First-principles data

With PBE, we obtain for Al1 Ga2 N5 Y2 (I-4m2, #119) an enthalpy of formation of -0.9 eV per atom.

Calculations on O9 Pb3 Ti1 Zr2 (Pm, #6) with PBEsol yield a reciprocal of the direction-averaged inverse hole effective mass of 0.555 m_0.

With PET-OMat-S (machine-learned potential), we obtain for Cs1 Na1 Se1 (P4/nmm, #129) a min. optical phonon freq. at Γ (imag. as negative) of -84.08 1/cm.

With PBEsol+SOC, we obtain for AuAgZn2 (Fm-3m) a density of states within about 0.2 eV of the Fermi energy of 0.245 states/eV per atom and an average Fermi velocity of 13.62 10⁵ m/s.

With r2SCAN, we obtain for ilmenite-type MnGeO3 (R-3) (at 10 GPa) a change in cell volume of -4.744 %.

Calculations on an atomically thin sheet of lead selenide (PbSe) (on the lattice of SnSe) with HSE06 yield a calculated electronic band gap of 1.5 eV.

With LDA, we obtain for MnCoPdNi (Pmm2) (+2% biaxial strain in the (010) plane, other dimensions held) a calculated electronic band gap of 0.0 eV.

With LDA, we obtain for Mo3ReS8 (Pmm2) (+1.6% biaxial strain in the (010) plane, other dimensions held) a density of states within about 0.4 eV of the Fermi energy of 0.339 states/eV per atom.

Calculations on Sn2ZnO3 (P4/nmm) with rev-vdW-DF2 yield a volume per atom of 17 Å3/atom.

Calculations on O6 Pb1 Sr2 Zr1 (Fm-3m, #225) with WC yield a volume per atom of 15 Å3/atom.

Calculations on Al1 Ga2 O6 Y1 (R3, #146) with r2SCAN yield a calculated electronic band gap of 4.0 eV.

Calculations on Ga5Al3Se8 (P3m1) (+1% biaxial strain in the (0001) plane) with PBE+D3 yield a reciprocal of the direction-averaged inverse hole effective mass of 0.268 m_0.

With rSCAN, we obtain for β-zirconium monosilicide (Cmcm, #63) a density of states within about 0.2 eV of the Fermi energy of 0.270 states/eV per atom and an average Fermi velocity of 5.119 10⁵ m/s.

With PBE, we obtain for InGa2P2Sb (P3m1) an enthalpy of formation of -0.2 eV per atom.

With PET-MAD-S 1.6 (machine-learned potential), we obtain for Mo2 N1 O1 Zr4 (P-3m1, #164) a volume per atom of 16 Å3/atom.

With r2SCAN, we obtain for ordered Ge0.5Si0.5O2 (P2_1/c, #14) (+2.25% uniaxial strain along [001], other dimensions held) an average electron effective mass of 0.36 m_0.

In the lab, Si (Cmcm) at ambient pressure shows a smallest direct gap of 1.51 eV (single crystal, optical absorption). Calculations on open-framework Si (Si24) (Cmcm) (at 8 GPa) with PBE yield a calculated minimum direct energy gap of 0.419 eV.

With PBEsol, we obtain for Al1 Ga2 In1 O6 (P-3m1, #164) a min. optical phonon freq. at Γ (imag. as negative) of 97.11 1/cm.

When NaCl (Fm-3m) is measured, the band gap is 8.75 eV (rock salt, mostly low-temperature values). Calculations on sodium chloride (NaCl) with PBE yield a calculated electronic band gap of 5.0 eV.

With LDA, we obtain for InSi2VO8 (I-4m2) an average electron effective mass of 1.86 m_0.

Calculations on Cd1 Mn1 Se1 Te1 (R3m, #160) (+2% uniaxial strain along [0001]) with LDA (remark: not the ground state; doubtful: the gap is so narrow that the bands may be inverted) yield a reciprocal of the direction-averaged inverse hole effective mass of 0.127 m_0.

Calculations on HfTi3O8 (I4/mmm) with MACE-MPA-0 (machine-learned potential) yield an enthalpy of formation of -3.1 eV per atom.

With GFN1-xTB (tight binding), we obtain for anti-rutile dititanium nitride (-0.8% biaxial strain in the (001) plane) a strain energy per atom of 1.271 meV atom⁻¹ and a mean biaxial stress (tension positive) of -2.210 GPa.

Calculations on Al1 B1 P2 (P-4m2, #115) with PET-MAD-S 1.6 (machine-learned potential) yield a Hill-averaged shear modulus GH of 77.60 GPa, a Young's modulus (Voigt–Reuss–Hill average) of 185.8 GPa, an elastic tensor component C11 of 205.1 GPa, an elastic tensor component C12 of 21.98 GPa, an elastic tensor component C13 of 60.40 GPa and an elastic tensor component C33 of 233.8 GPa.

Experimentally, unstrained Li2SO4 (P21/c) has a volume of 11.70 Å³/atom (diffraction). With r2SCAN+D3(BJ), we obtain for beta-lithium sulfate (-0.75% uniaxial strain along [010]) a volume per atom of 11 Å3/atom.

With PET-MAD-S 1.6+D3(BJ) (machine-learned potential), we obtain for Mg6SeSTe4 (C222) (remark: without LO-TO splitting) a highest optical phonon frequency at Γ of 329 1/cm.

In experiments on CuAlS2 (I-42d), the band gap is 3.5 eV (optical absorption and thermoreflectance). Calculations on chalcopyrite copper aluminum disulfide with LDA yield a calculated electronic band gap of 1.8 eV.

With PBEsol, we obtain for In1 Sc2 (P6_3/mmc, #194) a volume per atom of 22 Å3/atom.

Calculations on Ga3 N1 P2 (P3m1, #156) with PBEsol (remark: doubtful) yield an elastic tensor component C44 of 49.70 GPa, a Voigt-Reuss-Hill Poisson ratio ν_VRH of 0.275, a theoretical Vickers hardness (Hv, empirical model) of 7.917 GPa, a polycrystalline P-wave velocity of 6.046 km/s, a S-wave velocity of the polycrystalline material of 3.370 km/s and a Debye temperature derived from elastic moduli of 433.7 K.

In experiments on W (Im-3m), the volume is 15.85 Å³/atom (298 K, diffraction). Calculations on tungsten (W) with PBE yield a volume per atom of 16 Å3/atom.

Calculations on Mg3 Na2 Te4 (P-43m, #215) with AM05 yield a volume per atom of 34 Å3/atom.

Experimentally, CdTe (F-43m) has a volume of 34.01 Å³/atom (diffraction). Calculations on cadmium telluride (CdTe) with TPSS yield a volume per atom of 36 Å3/atom.